Calculated properties

AlCu₂ScO₄ (C2/m, no. 12), under biaxial strain of +1.5% in the (001) plane by PBEsol → electron band mass 0.63 m0
ZnSc2GeO6 (I4/m), on the lattice of ZnGa2GeO6 by PBEsol → electron band mass 2.02 m0
ordered Ge₂.₅Sn₀.₅N₄ (Pm, no. 6) by PBE → electron band mass 0.20 m0
ordered SrHf₀.₅Ti₀.₅O₃ (Amm2, no. 38), under biaxial strain of -2% in the (001) plane by PBEsol (remark: doubtful) → electron band mass 2.22 m0
ReW₂NbS₈ (Pmm2, no. 25), uniaxial strain ∥ [001]: +1.6% by rev-vdW-DF2 (remark: doubtful) → electron band mass 0.67 m0
STO (Pm3̄m, no. 221), lattice fixed to that of SrSnO₃ by r²SCAN → electron band mass 0.68 m0; vs lab value: SrTiO3 (Pm-3m): electron mass 1.5 mₑ (a cyclotron mass, at a low temperature, by quantum oscillations, on electron-doped single crystals)
ordered W₀.₅Mo₀.₅O₃ (P4cc, no. 103), under biaxial strain of -1% in the (001) plane by LDA (remark: doubtful: the result may have an error that comes from the set-up or the analysis) → electron band mass 0.24 m0
BeBrCl (Ima2, no. 46) by GLLB-SC → electron band mass 0.54 m0
PdPtNa₄C₄ (P3̄m1, no. 164) by WC → electron band mass 0.18 m0
Pb₆Se₃TeS₂ (P2, no. 3) by r²SCAN (remark: doubtful) → electron band mass 0.19 m0
lead monoxide (Pmn2₁, no. 31) by PBE (remark: doubtful) → electron band mass 0.27 m0
gamma-trilithium arsenate by mBJ → electron band mass 0.83 m0